Formula  Space group  System  Method  Remark  Result  experimental value
chalcopyrite CuGaS2  I-42d  -  PBE  -  formation energy -0.58 eV per atom  -
Al1 As5 Ga4  I-4, no. 82  -  PBE+D4  -  hole mass (harmonic mean over directions) 0.101 m_e  -
CdZnTe2  P3m1  -  HSE06  -  calculated smallest direct gap 1.500 eV  -
Ag1 Ti3 (111)  Pm-3m, no. 221  9.3-Å-thick slab  r2SCAN  -  work function 4.22 eV  -
As3 P1 (10-11)  R-3m, no. 166  21.7-Å-thick slab  SCAN  doubtful: it includes the strain energy of another functional's geometry  surface energy 0.34 J/m²  -
Cd1 O1  -  (110) thin film, t ≈ 9 Å, outermost Cd atoms replaced with Cu  PBEsol  -  net magnetic moment 0.06 μB per atom  -
LaNiC2  Amm2  -  vdW-DF-cx  doubtful: it includes the strain energy of another functional's geometry  formation energy -0.29 eV per atom  -
Ca1 Ni2 Si2 (100)  I4/mmm, no. 139  7.9-Å-thick slab  MACE-MPA-0 (machine-learned potential)  -  surface energy 1.29 J/m²  -
Li3 Sb1  Immm, no. 71  -  PET-OMAD-S+D3(BJ) (machine-learned potential)  -  volume 15.7 Å³ per atom  Li3 Sb1 (Fm-3m): volume = 17.64 Å³/atom (diffraction)
MgZn3O4  Amm2  (010) surface, 11.9 Å film  WC  -  ionization potential 5.95 eV  -
Ga2 S3 (100)  Imm2, no. 44  9.1-Å-thick slab  LDA  -  electron affinity 4.30 eV  -
Au2 Ba1 O4  I4_1/a, no. 88  -  PBE  -  volume 16.0 Å³ per atom  volume = 15.14 Å³/atom (diffraction)
Si3GeSn2  Imm2  -  r2SCAN  -  volume 25.0 Å³ per atom  -
wurtzite GaN (10-10)  P6_3mc, no. 186  11.0-Å-thick slab  WC  -  surface energy 1.82 J/m²  -
S3 Se1 Zn4 (010)  Cm, no. 8  5.8-Å-thick slab  PET-OMAD-S (machine-learned potential)  -  surface energy 0.45 J/m²  -
Ni1 Ru1 Si1 Sn1 (100)  Pmn2_1, no. 31  7.4-Å-thick slab  PBE  -  mean distance to the nearest neighbour 2.354 Å; distance between the film's outermost nuclei 5.459 Å; shortest distance between two atoms 2.247 Å  -